Computed values

At the r²SCAN level, CsNbWO6 (cesium niobium tungsten oxide) (space group No. 74) (under biaxial strain of +1.5% in the (100) plane) shows a volume per atom of 16.0 A^3/atom.
At the SevenNet-0 (machine-learned potential) level, TiHfC2 (titanium hafnium carbide) (space group No. 160) shows a volume per atom of 14.6 A^3/atom.
At the LDA level, C15 CaAl2 (space group Fd-3m) shows a volume per atom of 20.1 A^3/atom. Experiment gives it a volume of 21.49 Å³/atom (diffraction).
At the PET-OMat-S (machine-learned potential) level, Hf4ZrNbN6 (hafnium zirconium niobium nitride) (space group No. 156) (under biaxial strain of -3% in the (0001) plane) shows a volume per atom of 11.3 A^3/atom.